CuZnO₂ in P4̄m2, no. 115, (001) in-plane biaxial strain of +3%, no out-of-plane cell relaxation / PBE / computed bandgap energy: 0.00 eV
Ga₃Se₂S, two-dimensional (2D) nanosheet, under an in-plane biaxial strain of +1.5% / PET-OMat-S+D3(BJ) (machine-learned potential) / E(ε) − E(0): 3.908 meV per atom / avg. in-plane σ_2D (tension > 0): 1.344 N/m
Sr₂BiNbO₆ in I4/m, no. 87, at a pressure of 2.5 GPa / LDA / hole eff. mass (directional harmonic avg.): 0.427 mₑ
TiSi₆C₇ in R3m, no. 160, (0001) in-plane biaxial strain of +1.5%, no out-of-plane cell relaxation / PBEsol / average nearest-neighbor distance ⟨d_NN⟩: 1.909 Å / shortest Ti–X distance (X in the first shell): 1.992 Å / maximum first-shell bond length around titanium: 2.062 Å
GaAlAs₂ in P4̄m2, no. 115 / PET-OMAD-S+D3(BJ) (machine-learned potential) / G_Hill: 36.94 GPa / E_Hill: 94.39 GPa
ScSbSeTe₂ in Cm, no. 8 / PET-MAD-S 1.6+D3(BJ) (machine-learned potential) / volume per atom: 28.9 Å³/atom
BaPbZr₂O₆ in Pmm2, no. 25 / PBEsol / electron effective mass m*: 0.67 mₑ
InAlO3 in Imma, -2% biaxial strain in the (010) plane / PBE / volume per atom: 10.1 Å³/atom
VSnS₄ in P3m1, no. 156 / WC / maximum local spin moment: 1.231 μ_B
Ir₂AgCuAl₁₂ in P3m1, no. 156, at a pressure of 10 GPa / PBEsol / volume per atom: 14.6 Å³/atom
Ag₄Bi in Ccce, no. 68, at a pressure of 0.5 GPa / r²SCAN / lattice parameter a: 5.656 Å / unit cell dimension b: 15.21 Å / lattice parameter c: 4.950 Å / mass per unit volume: 9.987 g/cm³ / average nearest-neighbor distance ⟨d_NN⟩: 2.841 Å / shortest Ag–X distance (X in the first shell): 2.812 Å
Fe₂CoPd in P4/mmm, no. 123, +0.8% uniaxial deformation along [100] / RPBE / volume per atom: 13.2 Å³/atom
cubic K3Bi in Fm-3m, +2% uniaxial strain along [110] / PBEsol / volume per atom: 39.4 Å³/atom; vs measured: unstrained K3Bi (P63/mmc): volume = 45.17 Å³/atom (diffraction)
BaSrHfSnO₆ in Pmmm, no. 47 / PBEsol (remark: doubtful) / hole eff. mass (directional harmonic avg.): 1.158 mₑ
paraelectric lithium metaniobate in R3̄c, no. 167 / PBE0@PBE / computed direct band gap: 5.262 eV; vs measured: LiNbO3 (R3c): smallest direct gap = 3.8 eV (single crystal, optical absorption)
cesium hexafluorovanadate(V) (CsVF₆) in P4₂/mcm, no. 132 / r²SCAN / maximum local spin moment: 0.000 μ_B
FeSi-type ruthenium monosilicide in P2₁3, no. 198 / PBE / bulk modulus B_0: 206 GPa
TaMoN₂ in P3̄m1, no. 164 / LDA / DOS near E_F (about ±0.2 eV): 0.393 states/eV per atom / ⟨v_F⟩: 6.122 10⁵ m/s
metallic silver (Ag), +3.6% uniaxial deformation along [110], cell otherwise fixed / PBE (remark: doubtful: the differences between the cells may be largely numerical noise or rounding) / DOS near E_F (about ±0.2 eV): 0.284 states/eV per atom / ⟨v_F⟩: 13.78 10⁵ m/s
TaSbO₅ in Pm, no. 6 / PBEsol / static dielectric constant κ: 26.2
Ag₂Cu₃NiSn₂ in R3m, no. 160, at a pressure of 1.5 GPa / LDA / DOS near E_F (about ±0.2 eV): 0.345 states/eV per atom
CaMgCl₄ in C2/m, no. 12, -1% uniaxial deformation along [010] / PET-OMAD-S+D3(BJ) (machine-learned potential) / E(ε) − E(0): 0.367 meV per atom / stress along the uniaxial loading direction (positive for tension): -0.511 GPa
CrPC in R-3m / r²SCAN / DOS near E_F (about ±0.2 eV): 0.470 states/eV per atom
rutile-type magnesium difluoride, +1.6% uniaxial deformation along [110] / r²SCAN / electron effective mass m*: 0.53 mₑ
orthorhombic stannous selenide in Pnma, no. 62, +1.5% uniaxial deformation along [100] / rev-vdW-DF2 (remark: doubtful) / hole eff. mass (directional harmonic avg.): 0.230 mₑ; vs measured: unstrained SnSe (orthorhombic, distorted NaCl, Pnma): hole mass = 0.15 m_e
PbSi3C4 in Pmm2 / GFN1-xTB (tight binding) / bulk modulus B_0: 178 GPa
Cs₂PbCdCl₆ in P4/mmm, no. 123, +0.5% equibiaxial strain in (001) / PBEsol / hole eff. mass (directional harmonic avg.): 0.249 mₑ / E(ε) − E(0): 0.226 meV per atom / direction-averaged in-plane stress σ_ip (positive for tension): 0.312 GPa
HfZrS₄ in P2/m, no. 10, +1% equibiaxial strain in (100) / PBE+D3(BJ) (remark: doubtful) / ε_∞ (isotropic average): 9.292 / polarization-averaged long-wavelength refractive index: 3.048
CeLaCo2Si2 in P4mm / PET-OMat-S (machine-learned potential) / volume per atom: 19.4 Å³/atom
La₄Mn₃FeSi₄ in Pmm2, no. 25 / PET-OMat-S (machine-learned potential) / G_Hill: 29.00 GPa / E_Hill: 59.74 GPa / polycrystalline Poisson's ratio ν (Hill average): 0.030 / longitudinal sound velocity v_l (polycrystalline): 3.182 km/s / polycrystalline transverse sound velocity: 2.215 km/s / θ_D^el: 260.6 K
InGa₄AlN₆ in Cm, no. 8, +1% uniaxial deformation along [100] / LDA / maximum first-shell bond length around indium: 2.109 Å / average transverse strain: -0.273 %
In₄TeSe₂S in P3m1, no. 156 / r²SCAN / hole eff. mass (directional harmonic avg.): 0.187 mₑ